Task: estimate the SevenNet-0 (machine-learned potential) result for Nb3TiO8 (niobium titanium oxide) (C222, No. 21) (remark: doubtful: it relaxed to a cell whose proportions differ from the given one's by over 8%; without LO-TO splitting).
Answer: maximum zone-center phonon frequency (no LO-TO splitting) 605 cm-1

Q: What does MACE-MPA-0 (machine-learned potential) give for HfTiZr2O8 (P-1) (+3% biaxial strain in the (001) plane)?
A: The E_strain is 20.83 meV/atom and the average in-plane stress (tensile positive) is 8.598 GPa.

Q: What does LDA give for AlBN2 (P-62m)?
A: The calculated Eg^dir is 2.565 eV.

In the lab, unstrained NaHF2 (R-3m) shows a volume of 11.98 Å³/atom (diffraction).
Task: estimate the PBEsol result for sodium hydrogen difluoride (NaHF2) (R-3m, No. 166) (ε_[0001] = -1.2%, uniaxial).
Answer: volume 12 Å3/atom

Experimentally, CdIn2S4 (Fd-3m) has a volume of 22.48 Å³/atom (diffraction).
Q: What does PET-OMat-S (machine-learned potential) give for cadmoindite (cadmium indium sulfide)?
A: The volume is 24 Å3/atom.

Task: estimate the PBEsol result for intermetallic Fe3Pt2Ni (P4/mmm, No. 123) (remark: not the ground state).
Answer: D_calc 13.33 g/cm^3, mean NN distance 2.490 Å, a-axis lattice constant 3.108 Å, c-axis lattice parameter 7.949 Å and average Pt-site bond length (14 nearest neighbors) 2.761 Å

Q: What does PBE give for VTaO4 (vanadium tantalum oxide) (Pnc2, No. 30) (remark: doubtful: it includes the strain energy of another functional's geometry)?
A: The heat of formation is -2.7 eV atom⁻¹.

In experiments on unstrained BaTiO3 (Amm2), the volume is 12.85 Å³/atom (diffraction).
Task: estimate the rigid-ion Morse (force field) result for BTO (BaTiO3) (Amm2, No. 38) ((001) in-plane biaxial strain of -1%) (remark: doubtful).
Answer: volume 13 Å3/atom

Q: What does PBEsol give for Ti2Nb2MoN5 (titanium niobium molybdenum nitride) (Cm, No. 8)?
A: The density of states N(E) averaged over approximately EF ± 0.2 eV is 0.420 states/eV per atom.

As measured, unstrained VZn3 (Pm-3m) has a volume of 14.24 Å³/atom (diffraction).
Q: What does LDA give for intermetallic VZn3 (Pm-3m, No. 221) ((001) in-plane biaxial strain of -1.5%)?
A: The volume is 13 Å3/atom.

Q: What does WC give for Ir3Ge7-type molybdenum antimonide (under 2 GPa) (remark: doubtful)?
A: The density of states N(E) averaged over approximately EF ± 0.4 eV is 0.715 states/eV per atom.

Q: What does PBEsol give for Nb2CS MAX phase?
A: The heat of formation is -1.0 eV atom⁻¹.

Task: estimate the r2SCAN result for a sheet of ordered ZrS1.5Se0.5 (biaxially strained in plane by +1.6%).
Answer: E_vac − E_CBM 5.7 eV

Q: What does PBEsol give for CdMnO3 (cadmium manganese oxide) (I4/mcm, No. 140) (remark: doubtful: the gap is so narrow that the bands may be inverted)?
A: The CBM effective mass is 0.46 mₑ.

Task: estimate the r2SCAN result for intermetallic Au3Ag2Sn (C2/m, No. 12) ((001) in-plane biaxial strain of -0.5%).
Answer: density of states N(E) averaged over approximately EF ± 0.2 eV 0.227 states/eV per atom, E_strain 0.507 meV/atom and average in-plane stress (tensile positive) -0.980 GPa

Q: What does PBEsol give for intermetallic RuPtNi6 (Pmm2, No. 25)?
A: The D_calc is 11.76 g/cm^3, the mean NN distance is 2.491 Å, the a-axis lattice constant is 4.129 Å, the b is 5.052 Å, the c-axis lattice parameter is 4.388 Å and the average Ru-site bond length (12 nearest neighbors) is 2.523 Å.

Q: What does PBE give for VNb2TaO8 (P2/m)?
A: The magnetization M is 0.2 μB/atom.

Q: What does WC give for Ba2ZrSnO6 (barium zirconium tin oxide) (P4/mmm, No. 123) ((100) in-plane biaxial strain of -1.5%)?
A: The E_strain is 7.685 meV/atom and the average in-plane stress (tensile positive) is -5.827 GPa.

Q: What does PBEsol give for La2CoO4 (lanthanum cobalt oxide) (I4/mmm, No. 139) ((001) in-plane biaxial strain of +2%) (remark: doubtful)?
A: The E_strain is 7.674 meV/atom.

Task: estimate the LDA result for ordered Zr0.25Ti0.75O2 (Cmmm, No. 65) (strained +1.5% in shear between [100] and [010]).
Answer: hole conductivity effective mass (directional harmonic mean) 2.494 mₑ, E_strain 0.312 meV/atom and τ 0.594 GPa

Task: estimate the EAM (force field) result for intermetallic TiW (Cmmm, No. 65) (ε_[010] = -1.5%, uniaxial).
Answer: E_strain 2.937 meV/atom and uniaxial stress (+ tensile, − compressive) -3.732 GPa

Task: estimate the PBE result for LaPb2NbO6 (Pmm2).
Answer: heat of formation -2.1 eV atom⁻¹

Q: What does PBE give for Tl6TeO6 (R-3, No. 148) (ε_[1-100] = +1.5%, uniaxial)?
A: The hole conductivity effective mass (directional harmonic mean) is 0.974 mₑ, the E_strain is 0.130 meV/atom and the uniaxial stress (+ tensile, − compressive) is 0.153 GPa.

Task: estimate the rev-vdW-DF2 result for ordered W0.75Mo0.25Te2 (P-6m2, No. 187) (+3% (0001) biaxial strain, out-of-plane dimension fixed).
Answer: mean NN distance 2.757 Å, shortest bond length from Te to its first coordination sphere 2.755 Å and longest Te–X distance (X = first-shell neighbor) 2.758 Å